Calculated properties

Within r2SCAN meta-GGA, Hg2SSe (space group I41/amd) (under an applied pressure of 2 GPa) is found to have an average volume per atom of 21.7 Å3/atom.
Within optB88-vdW, PdAuNiSn2 (space group P3m1) is found to have an average volume per atom of 19.4 Å3/atom.
ruthenium tetraoxide (space group I-42m) (under an applied pressure of 6 GPa) was studied in HSE06+D3, where its average volume per atom equals 12.7 Å3/atom.
Within DFT-LDA, CsHSe (space group P21/m) is found to have an average volume per atom of 29.6 Å3/atom.
Within HSE06 hybrid DFT, Y3Rh2Ag (space group P4/mmm) (+0.75% (001) biaxial strain) is found to have an average volume per atom of 21.5 Å3/atom.
Within HSEsol, CaAu2Si2 (space group Fmmm) is found to have an average volume per atom of 18.4 Å3/atom. Measurements on CaAu2Si2 (I4/mmm) find a volume of 18.70 Å³/atom (diffraction).
Ba3P2Se8 (space group R-3m) was studied in r2SCAN meta-GGA, where its average volume per atom equals 29.5 Å3/atom.
Within SCAN+rVV10, BiSbTe3 (space group P2/m) (at 0.5 GPa) is found to have an average volume per atom of 32.8 Å3/atom.
Within BEEF-vdW, Cr2NiAu3Pd2 (space group Fmmm) is found to have an average volume per atom of 16.1 Å3/atom.
Within MACE-MPA-0 (machine-learned potential), La6Al2O (space group Fm-3m) (+1.5% [110] uniaxial strain) is found to have an average volume per atom of 28.5 Å3/atom.
Within PET-OMAD-S (machine-learned potential), SbAl3As4 (space group P3m1) is found to have an average volume per atom of 25.2 Å3/atom.
ScLa (space group P-6m2) was studied in DFT (PBEsol), where its average volume per atom equals 28.5 Å3/atom.
CaZn3SSe3 (space group P3m1) was studied in r2SCAN+D4, where its average volume per atom equals 24.2 Å3/atom.
Within PET-OMat-S+D3(BJ) (machine-learned potential), β-GaSe (space group P63/mmc) is found to have an average volume per atom of 24.6 Å3/atom. As measured, it has a volume of 24.24 Å³/atom (diffraction).
Within HSE06 hybrid DFT, HAlS2 (space group R3m) is found to have an average volume per atom of 17.0 Å3/atom.
Within PET-MAD-S 1.6 (machine-learned potential), Ca2Zn2SeTe3 (space group Cm) is found to have an average volume per atom of 29.8 Å3/atom.